Computed values

HISS run on Zn4Ag3 (I4/mmm) finished: calculated band gap = 0.00 eV
TPSS run on Nb2Pt (P4/nmm) finished: calculated band gap = 0.00 eV [measured: Nb2Pt (P42/mnm): band gap 0 eV (a metal, no gap)]
HSE06 run on Cr4PtGaS8 (F-43m) (remark: doubtful: the run may have ended in a false, metastable or unconverged electronic or spin state) finished: density of states within about 0.4 eV of the Fermi level = 0.212 states/eV per atom, spin polarisation near the Fermi level = -61.04 %
HSE06 run on GaAs (remark: doubtful: it includes the strain energy of another functional's geometry) finished: formation energy = -0.47 eV per atom [measured: formation enthalpy -71 kJ/mol (298 K)]
LDA run on YPtSb (F-43m) finished: volume = 22.6 Å³ per atom [measured: volume 23.05 Å³/atom (diffraction)]
LDA run on LiCuIn2Te2Se2 (Fmm2) finished: volume = 27.2 Å³ per atom
PET-OMAD-S (machine-learned potential) run on In3Ga2N4As (R3m) finished: bulk modulus = 115 GPa
PET-OMat-S (machine-learned potential) run on CsCuCdSe2 (Cmme) finished: shear modulus (Hill average) = 6.15 GPa, Young's modulus (Hill average) = 16.35 GPa, Poisson's ratio (Hill average) = 0.329, longitudinal speed of sound in a polycrystal = 2.205 km/s, transverse speed of sound in a polycrystal = 1.114 km/s, elastic Debye temperature = 118.0 K
PET-OMat-S (machine-learned potential) run on Li2ZnSnTe4 (I-42m) finished: formation energy = -0.57 eV per atom
HSE06 run on In3P2As (Pmn21) finished: calculated smallest direct gap = 0.979 eV
MACE-MPA-0 (machine-learned potential) run on ScMn2Si2 (I4/mmm), lattice fixed to that of DyMn2Si2 (remark: without LO-TO splitting) finished: highest zone-center phonon frequency = 351 cm⁻¹
PBEsol run on Cs3Ga3SbAs2H3 (R3) (remark: doubtful) finished: hole mass (harmonic mean over directions) = 0.134 m_e
r2SCAN run on SrSi2 (Pnma) finished: hole mass (harmonic mean over directions) = 0.352 m_e, highest zone-centre vibration of the computed cell = 508.2 cm⁻¹ [measured: SrSi2 (P4132): hole mass 0.154 m_e (single crystal, Shubnikov-de Haas)]
HSE06 run on Mg3BN3 (P4/mmm), ε_biax = -0.8% in the (001) plane finished: calculated band gap = 1.44 eV
PBEsol+D3 run on SrCuAgTe2 (I-4m2) finished: highest zone-centre vibration of the computed cell = 170.8 cm⁻¹
ωB97X run on Cd2HgZn3Se6 (P3m1), on the lattice of Cd2HgZn3S6 finished: calculated smallest direct gap = 6.018 eV
PBEsol run on YScGa2N4 (P4/mmm) (remark: without LO-TO splitting) finished: highest zone-center phonon frequency = 612 cm⁻¹
PET-OMat-S (machine-learned potential) run on TaAu (P4/nmm) finished: lowest optical phonon at the zone centre (negative if imaginary) = 90.37 cm⁻¹
r2SCAN run on Fe3PtMn2 (Cmmm), lattice fixed to that of Fe3PtPd2 finished: density of states within about 0.2 eV of the Fermi level = 0.660 states/eV per atom, spin polarisation near the Fermi level = -61.21 %, largest spin moment on one atom = 3.743 μB
mBJ run on chalcopyrite ZnSnSb2 finished: calculated band gap = 0.43 eV [measured: band gap 0.4 eV (chalcopyrite)]
PBEsol run on SrAuSb (P-6m2), under uniaxial strain of -0.8% in the [11-20] direction finished: volume = 27.3 Å³ per atom [measured: unstrained SrAuSb (P63/mmc): volume 27.40 Å³/atom (diffraction)]
optB88-vdW run on InBr3 (C2/m) finished: volume = 30.6 Å³ per atom [measured: volume 30.33 Å³/atom (diffraction)]
PET-OMat-S (machine-learned potential) run on In2Ni2Te (P-6m2) finished: elastic constant C44 = 8.53 GPa, Poisson's ratio (Hill average) = 0.390, longitudinal speed of sound in a polycrystal = 3.636 km/s, transverse speed of sound in a polycrystal = 1.544 km/s, elastic Debye temperature = 189.6 K
PBEsol run on Ta4Rh3Au (I4/mmm) finished: volume = 15.7 Å³ per atom